Computed values

A Nb substitutional on W in O$_5$TiW [Pmm2, no. 25] (25% Nb) was studied in r2SCAN meta-GGA, where its lattice constant a equals 3.808 Å, its lattice constant b equals 12.59 Å, its lattice constant c equals 3.846 Å, its mean distance from the doped site to its 6 nearest neighbours equals 1.975 Å and its change in volume per atom equals 0.478 %.
the (111) Cd$_3$Zr surface [Pm$\bar{3}$m, no. 221] (7.5 Å film) was studied in DFT (PBEsol), where its work function equals 3.83 eV.
A Si substitutional on Ga in BiGaPt$_2$Zr$_2$ [I$\bar{4}$2d, no. 122] (1 in 4) was studied in vdW-DF-C09 (remark: doubtful: it includes the strain energy of another functional's geometry), where its substitution energy equals 0.50 eV.
Mo substituting for Nb (site 3 of 4) in Ta3Nb5P8 [Amm2] (1 in 10) was studied in vdW-DF, where its calculated gap between filled and empty levels equals 0.000 eV.
Within N12, a neutral In-on-Al antisite (next to 4 P) in Al$_2$In$_5$N$_2$P$_5$ [Imm2, no. 44] (28-atom cell, from the pure elements) (remark: doubtful: it includes the strain energy of another functional's geometry) is found to have a defect formation energy of 0.65 eV.
Within GFN1-xTB (tight binding), ordered In$_{0.6}$Al$_{0.4}$P [I$\bar{4}$m2, no. 119] is found to have a volume of 24.4 Å³ per atom.
BaTaIr [P4/nmm] was studied in DFT (PBEsol), where its volume equals 25.9 Å³ per atom.
Within r2SCAN+SOC, the (110) Mo$_3$V surface [Fm$\bar{3}$m, no. 225] (6.5 Å film) is found to have a surface energy of 3.18 J/m².
Within DFT (PBEsol), CCo$_2$Cr$_2$ [C2/m, no. 12] is found to have a lattice constant a of 4.569 Å, a lattice constant b of 2.643 Å, a lattice constant c of 8.338 Å, a density of 7.848 g/cm³, a mean distance to the nearest neighbour of 2.134 Å and a mean distance from Co to its 12 nearest neighbours of 2.554 Å.
Within r2SCAN+D3(BJ)-ATM+SOC, the (110) AsBiSe surface [Pnma, no. 62] (3.5 Å film) (remark: doubtful: it includes the strain energy of another functional's geometry) is found to have a surface energy of 0.37 J/m².
Within PBEsol+DMFT, Mn substituting for Fe in FeRh3Al2 [P4/mmm] (1 in 4) is found to have a largest lasting moment of a d shell in the paramagnet of 4.007 μB and a largest instantaneous moment of a d shell of 4.105 μB.
Ba2ScBiO2Te3 [Cm] was studied in DFT (PBEsol), where its volume equals 27.7 Å³ per atom.
The (010) surface of Ta5Mo [Cmmm] (20.8 Å film) was studied in HISS, where its density of states within about 0.2 eV of the Fermi level equals 0.915 states/eV per atom.
Within r2SCAN meta-GGA, the (010) MgPd$_6$Zn$_5$ surface [Cmmm, no. 65] (6.1 Å film) is found to have a work function of 4.51 eV.
Within PET-MAD-S 1.6 (machine-learned potential), the (001) Ca$_8$Mg$_2$Rh surface [C2/m, no. 12] (6.7 Å film) is found to have a surface energy of 0.52 J/m².
the (100) Mg$_2$N$_3$Ta surface [Cmc2$_1$, no. 36] (15.2 Å film) was studied in rev-vdW-DF2, where its ionization potential equals 4.93 eV.
Within HSE06 hybrid DFT, the (101) IrRh$_2$Ta$_3$ surface [P4/mmm, no. 123] (8.3 Å film) is found to have a density of states within about 0.2 eV of the Fermi level of 0.674 states/eV per atom.
Within DFT-LDA, the (110) AgInSn surface [F$\bar{4}$3m, no. 216] (11.7 Å film) is found to have a work function of 4.48 eV.
Within TM, the (11-20) surface of V2GaC [R3m] (5.8 Å film) is found to have a density of states within about 0.2 eV of the Fermi level of 0.644 states/eV per atom, a spin polarisation near the Fermi level of 19.54 % and a largest spin moment on one atom of 0.781 μB.
Within DFT (PBEsol), WIr2Ga [P4/mmm] is found to have a lowest optical phonon at the zone centre (negative if imaginary) of 99.09 cm⁻¹.
Within OFR2, a neutral N vacancy (site 3 of 3) in GaMg$_2$MnN$_4$ [Pmn2$_1$, no. 31] (32-atom cell, from the pure elements) (remark: doubtful: it includes the strain energy of another functional's geometry) is found to have a defect formation energy of 2.19 eV.
Within r2SCAN+rVV10, the (010) HgSTe$_3$Zn$_3$ surface [Amm2, no. 38] (8.5 Å film) is found to have an ionization potential of 5.38 eV.
A Sr substitutional on Ba in BaCoOS [P2$_1$/m, no. 11] (1 in 8) was studied in BEEF-vdW, where its calculated widest gap near the Fermi level equals 0.607 eV and its calculated gap between filled and empty levels equals 0.607 eV. As measured, undoped BaCoOS (Cmcm) has a band gap of 1.3 eV (single crystal, 295 K, optical conductivity from reflectance).
Within HSE06 hybrid DFT, the (010) surface of Ru3Pt2Ni [Cm] (4.1 Å film) is found to have a density of states within about 0.2 eV of the Fermi level of 0.438 states/eV per atom, a spin polarisation near the Fermi level of 16.91 % and a largest spin moment on one atom of 1.393 μB.